Calculated properties

[GGA-PBEsol] C54-titanium disilicide, +1.5% strain along the [010] axis, no transverse cell relaxation: density of states within about 0.2 eV of the Fermi level = 0.367 states/eV per atom, Drude plasma energy (mean over directions) = 5.138 eV, resistivity times mean free path, ρλ (mean over directions) = 12.06 10⁻¹⁶ Ω m², energy relative to the unstrained cell = 3.110 meV/atom, uniaxial stress, positive in tension = 4.762 GPa [expt.: unstrained TiSi2 (Fddd): plasma energy = 4.2 eV (optical)]
[DFT-LDA] AgAlCuZr (P4mm), keeping the TiAgCuAl lattice: density of states within about 0.2 eV of the Fermi level = 0.610 states/eV per atom, mean Fermi velocity = 4.657 10⁵ m/s
[GGA-PBE] yttrium nickel borocarbide (I4/mmm), -1% equibiaxial strain in (001): density of states within about 0.2 eV of the Fermi level = 0.503 states/eV per atom, energy relative to the unstrained cell = 2.002 meV/atom, mean in-plane stress, positive in tension = -2.915 GPa
[GGA-PBEsol] WC-type NbN (P-6m2), +1% uniaxial strain along [11-20]: density of states within about 0.2 eV of the Fermi level = 0.119 states/eV per atom, Drude plasma energy (mean over directions) = 1.687 eV, resistivity times mean free path, ρλ (mean over directions) = 56.18 10⁻¹⁶ Ω m², energy relative to the unstrained cell = 1.729 meV/atom, uniaxial stress, positive in tension = 5.096 GPa [expt.: NbN (Fm-3m): plasma energy = 7.17 eV (film, 295 K, Drude-Lorentz fit to published optical spectra)]
[GGA-PBE] Nb2CIn MAX phase (P63/mmc): density of states within about 0.2 eV of the Fermi level = 0.449 states/eV per atom
[DFT-LDA] CHfNZr (P3m1): density of states within about 0.2 eV of the Fermi level = 0.313 states/eV per atom, mean Fermi velocity = 5.149 10⁵ m/s
[r²SCAN] body-centered cubic tantalum, -0.75% equibiaxial strain in (001): density of states within about 0.2 eV of the Fermi level = 1.248 states/eV per atom, mean Fermi velocity = 6.224 10⁵ m/s, Drude plasma energy (mean over directions) = 8.912 eV, Drude plasma energy (in the basal plane) = 8.974 eV, Drude plasma energy (along c) = 8.787 eV, resistivity times mean free path, ρλ (mean over directions) = 4.305 10⁻¹⁶ Ω m² [expt.: unstrained Ta (Im-3m): plasma energy = 7.2 eV (295 K, Drude fit), plasma energy = 6.2 eV]
[DFT-LDA] N3Nb2Ti (P-6m2): density of states within about 0.2 eV of the Fermi level = 0.394 states/eV per atom
[r²SCAN] TiMoN2 (P-6m2), on the lattice of HfMoN2: density of states within about 0.2 eV of the Fermi level = 0.602 states/eV per atom, mean Fermi velocity = 2.121 10⁵ m/s, Drude plasma energy (mean over directions) = 2.969 eV, Drude plasma energy (in the basal plane) = 3.099 eV, Drude plasma energy (along c) = 2.690 eV, resistivity times mean free path, ρλ (mean over directions) = 12.38 10⁻¹⁶ Ω m²
[GGA-PBE] AlRu3 (Fm-3m): density of states within about 0.2 eV of the Fermi level = 0.919 states/eV per atom, mean Fermi velocity = 2.219 10⁵ m/s, spin polarisation near the Fermi level = -9.49 %, largest spin moment on one atom = 0.984 μB
[LAK] GaAlAs2 (R-3m): density of states within about 0.2 eV of the Fermi level = 0.489 states/eV per atom, mean Fermi velocity = 6.985 10⁵ m/s
[r²SCAN] Pd2AuAgSn (P3m1), on the lattice of Pd2AuInSn: density of states within about 0.2 eV of the Fermi level = 0.392 states/eV per atom, Drude plasma energy (mean over directions) = 6.174 eV, Drude plasma energy (in the basal plane) = 6.630 eV, Drude plasma energy (along c) = 5.142 eV, resistivity times mean free path, ρλ (mean over directions) = 11.36 10⁻¹⁶ Ω m², resistivity times mean free path, ρλ (in the basal plane) = 10.12 10⁻¹⁶ Ω m²